DFT results

Q: What does TPSS give for beta-Bi2Pd?
A: The calculated Eg is 0.0 eV.
As measured, Bi2Pd (I4/mmm) has a band gap of 0 eV (β, a metal, no gap).

Q: What does PW91 give for InGaP2 (P3m1) (ε_biax = +1.6% in the (0001) plane)?
A: The strain energy per atom is 5.401 meV atom⁻¹ and the mean in-plane stress (negative in compression) is 2.155 GPa.

Task: estimate the WC result for cadmium germanium phosphide chalcopyrite.
Answer: calculated lowest direct bandgap 0.694 eV
Experimentally, it has a band gap of 1.8 eV.

Q: What does HSE06@PBE give for AlN (aluminum nitride) (-2.4% strain applied along the [11-20] axis)?
A: The calculated lowest direct bandgap is 5.720 eV.
In experiments on unstrained AlN (2H, P63mc), the band gap is 6.2 eV (300 K).

Task: estimate the r2SCAN result for magnesium aluminate spinel.
Answer: ΔHf -3.3 eV/atom
Experimentally, MgAl2O4 (Fd-3m) has a formation enthalpy of -2299.1 kJ/mol (spinel, 298.15 K, about 15% inversion).

Task: estimate the r2SCAN result for K2ZrO3 (potassium zirconate) (Pnma) (shear strain of +6.75% between the [001] and [010] directions).
Answer: average distance from each atom to its closest neighbor 2.218 angstrom, minimum distance from O to its nearest neighbors 1.910 angstrom and distance from oxygen to the furthest atom in its first coordination sphere 2.114 angstrom

Task: estimate the GFN1-xTB (tight binding) result for Nb2Se3 (P21/m).
Answer: density of states N(E) averaged over approximately EF ± 0.2 eV 0.939 states/eV per atom

Q: What does PET-OMAD-S (machine-learned potential) give for BiSbSe3 (Cc) (remark: doubtful: it relaxed to a cell whose proportions differ from the given one's by over 8%)?
A: The softest optical mode frequency at q = 0 (negative if unstable) is 35.97 cm-1.

Task: estimate the PBEsol result for zinc-blende copper(I) chloride (ε_biax = +0.75% in the (110) plane) (remark: without LO-TO splitting).
Answer: top zone-centre optical mode 187 cm-1
In experiments on unstrained CuCl (F-43m), the highest zone-centre phonon is 173 cm⁻¹ (single crystal, 80 K, Raman).

Q: What does PBE+D3 give for antifluorite lithium selenide (Fm-3m) (remark: without LO-TO splitting)?
A: The top zone-centre optical mode is 362 cm-1.

Task: estimate the PBE result for RbCa2Nb3O10 (P4/mmm).
Answer: volume 15 Å3/atom
Experiment gives RbCa2Nb3O10 (P4/mmm) a volume of 13.88 Å³/atom (298 K, diffraction).

Q: What does PBEsol give for ZnIn2S4 (zinc indium sulfide) (I-4)?
A: The compression modulus is 36 GPa.

Task: estimate the optB86b-vdW result for LaRu3Si2 (P6/mmm) (+4.5% biaxial strain in the (0001) plane).
Answer: density of states N(E) averaged over approximately EF ± 0.2 eV 0.526 states/eV per atom, strain energy per atom 11.76 meV atom⁻¹ and mean in-plane stress (negative in compression) 0.979 GPa

Q: What does optB86b-vdW give for Ni2In-type MnCoSi (P63/mmc) (on the lattice of MnCoGe)?
A: The magnetic moment per atom is 0.9 μB per atom.

Task: estimate the r2SCAN result for K2TiWO6 (P4/mmm).
Answer: density of states N(E) averaged over approximately EF ± 0.2 eV 0.078 states/eV per atom

Task: estimate the PET-OMAD-S (machine-learned potential) result for PbTi2HfS6 (P4/mmm) (remark: without LO-TO splitting).
Answer: top zone-centre optical mode 423 cm-1